Calculated properties

tetragonal Sc$_{3}$Rh$_{4}$Ge (space group P4/mmm, tetragonal); DFT (r2SCAN); elastic constant (C11) 247 GPa; elastic constant (C12) 108 GPa; elastic constant (C13) 141 GPa; elastic constant (C33) 219 GPa; elastic constant (C44) 64.5 GPa; elastic constant (C66) 27.5 GPa
orthorhombic V$_{12}$RuSi$_{3}$ (space group Pmmm, orthorhombic); DFT (r2SCAN); bulk modulus 215 GPa
tetragonal PdBe$_{12}$ (space group I4/mmm, tetragonal); DFT (r2SCAN); plasma frequency 3.97 eV; rms Fermi velocity 6.21 ×10⁵ m/s; resistivity times mean free path 20.9 ×10⁻¹⁶ Ω m²; lowest plasma frequency 3.59 eV; highest plasma frequency 4.63 eV; resistivity times mean free path along best axis 15.7 ×10⁻¹⁶ Ω m²
tetragonal SrAu$_{4}$Ga$_{4}$ (space group P4$_{2}$/nmc, tetragonal); DFT (r2SCAN); width of hyperbolic range 0.00 eV; mean interband ε2 from 800 to 2500 nm 51
rhombohedral NaAc$_{2}$WO$_{6}$ (space group R$\bar{3}$, rhombohedral); r²SCAN+U; volume 14 Å³/atom
Ni4Pt5Ag (space group P4/mmm); DFT (r2SCAN); mean interband ε2 from 800 to 2500 nm 47
orthorhombic Ba$_{4}$OSe$_{2}$S (space group Imma, orthorhombic); r²SCAN+rVV10; hole mass (along a) 0.59 m_e; hole mass (along b) 1.4 m_e; hole mass (along c) 3.6 m_e
orthorhombic K$_{3}$TaSe$_{4}$ (space group Pnma, orthorhombic); hybrid DFT (HSE06); calculated band gap 3.0 eV
Sr2MgPt7P3 (space group I-4m2); DFT (r2SCAN); states at the Fermi level per eV per atom of its element (Sr 4d) 0.18; states at the Fermi level per eV per atom of its element (Pt 5d) 0.37; states at the Fermi level per eV per atom of its element (P 3p) 0.41
trigonal Ce$_{2}$CmO$_{6}$ (space group P$\bar{3}$m1, trigonal); DFT (r2SCAN); interband ε2 (0.5 eV) 0.90; interband ε2 (0.75 eV) 0.35; interband ε2 (1 eV) 0.51; interband ε2 (1.25 eV) 0.82; interband ε2 (1.5 eV) 1.1; interband ε2 (2 eV) 2.7
La5CoRh (space group P21/m); DFT (r2SCAN); field gradient Vzz (Co) -7.93 ×10²¹ V/m²; field gradient's asymmetry (Co) 0.28; quadrupole coupling size (Co) 80.6 MHz; highest NQR line (Co) 17.1 MHz; field gradient Vzz (Rh) -15.7 ×10²¹ V/m²; field gradient's asymmetry (Rh) 0.13
monoclinic Cu$_{3}$In$_{2}$(PO$_{4}$)$_{4}$ (space group P2$_{1}$/c, monoclinic); r²SCAN+U; volume 12 Å³/atom; vs measured: volume = 11.76 Å³/atom (diffraction)
LaPdAl (space group P-62m); DFT (r2SCAN); calculated band gap 0.0 eV
Eu2O2(CN2) (space group P-3m1); DFT (r2SCAN); volume 15 Å³/atom
tetragonal CsNdNb$_{2}$O$_{7}$ (space group P4/mmm, tetragonal); DFT (r2SCAN); quadrupole coupling size (Nb) 54.0 MHz; highest NQR line (Nb) 9.00 MHz
Y3Ni4Sn4 (space group Immm); DFT (r2SCAN); width of hyperbolic range 0.00 eV; mean interband ε2 from 800 to 2500 nm 32
tetragonal CaAg$_{12}$ (space group I4/mmm, tetragonal); DFT (r2SCAN); energy of formation 0.0 eV/atom
triclinic C$_{12}$H$_{28}$N$_{12}$O$_{2}$ (space group P$\bar{1}$, triclinic); r²SCAN+rVV10 shifted to the HSE06 gap; onset of direct absorption at 1 per μm 4.01 eV; calculated onset above band gap 0.44 eV; onset of direct absorption at 10 per μm 4.06 eV; direct absorption at 589 nm 0.00 per μm; efficiency of an ideal solar cell 0.5 μm thick by direct absorption 0.0 %
orthorhombic Ag$_{5}$Au$_{6}$Ge (space group Immm, orthorhombic); DFT (r2SCAN); states at the Fermi level per eV per atom of its element (Ag 4d) 0.050; states at the Fermi level per eV per atom of its element (Au 5d) 0.096; states at the Fermi level per eV per atom of its element (Ge 4s) 0.088; states at the Fermi level per eV per atom of its element (Ge 4p) 0.69
orthorhombic FeGe$_{2}$O$_{4}$ (space group Imma, orthorhombic); r²SCAN+U; largest spin moment within a sphere 3.36 μB
RbSnSeS2 (space group P-1); DFT (r2SCAN); r2SCAN gap without the coupling 1.45 eV
monoclinic FeF$_{6}$ (space group C2/c, monoclinic); hybrid DFT (HSE06); calculated band gap 2.9 eV
hexagonal Ba$_{2}$Sr$_{3}$Al$_{5}$Sn (space group P$\bar{6}$m2, hexagonal); DFT (r2SCAN); wavelength (dip in reflectance) 460 nm; reflectance (dip in reflectance) 45 %
Ti2Ni2Cu2GaAl (space group P-4m2); DFT (r2SCAN); field gradient Vzz (Ni) 0.29 ×10²¹ V/m²; field gradient's asymmetry (Ni) 0.91; quadrupole coupling size (Ni) 1.14 MHz; highest NQR line (Ni) 0.644 MHz; field gradient Vzz (Cu) -0.22 ×10²¹ V/m²; field gradient's asymmetry (Cu) 0.96